Calculated properties

We ran rev-vdW-DF2 on Y3C (C2/m) and found that its magnetic moment is 0.0 μB/atom.
When tetragonal Al13Pd2 (I4/m, #87) is calculated with r2SCAN, for the best-conducting or the mean polarisation, the lowest plasmon energy for the most conductive or the average polarisation is 16.08 eV.
We ran r²SCAN on monoclinic Ga8O18B4 (Cm, #8) and found that its high-frequency dielectric constant ε_∞ (r2SCAN) is 3.00.
We ran r²SCAN on the (010) facet of monoclinic Mo3Tm2Si4 (P21/c, #14) and found that its specific surface energy is 2.2 J/m2.
We ran HSEsol on chalcopyrite cadmium silicon arsenide and found that its ΔE_f is -0.2 eV/atom. Experiment gives it a formation enthalpy of -74.5 kJ/mol.
When tetragonal ordered Hg0.2Cd0.8Te (I-4, #82) (temperature: 300) is calculated with Boltzmann equation in r2SCAN+rVV10, the average lattice thermal conductivity at 300 K (r2SCAN+rVV10) is 1.39 W/(m K), the lowest directional κ_L at 300 K (r2SCAN, phonon BTE) is 1.26 W/(m K), the highest-to-lowest directional ratio of lattice thermal conductivity κ_l at 300 K obtained by solving the BTE with r2SCAN force constants is 1.17, the mean relative phonon linewidth at 300 K (BTE, r2SCAN) is 4.02 % and the proportion of κ_L due to wave-like phonon tunnelling at 300 K (Boltzmann equation, r2SCAN) is 8.01 %.
When CuAu-type copper indium sulfide is calculated with r²SCAN, the volume per atom is 21 Å^3/atom. Experiment gives CuInS2 (I-42d) a volume of 21.22 Å³/atom (diffraction).
When the (010) facet of monoclinic HgAg2GeSe3S (Cm, #8) is calculated with r²SCAN, the specific surface energy is 0.3 J/m2.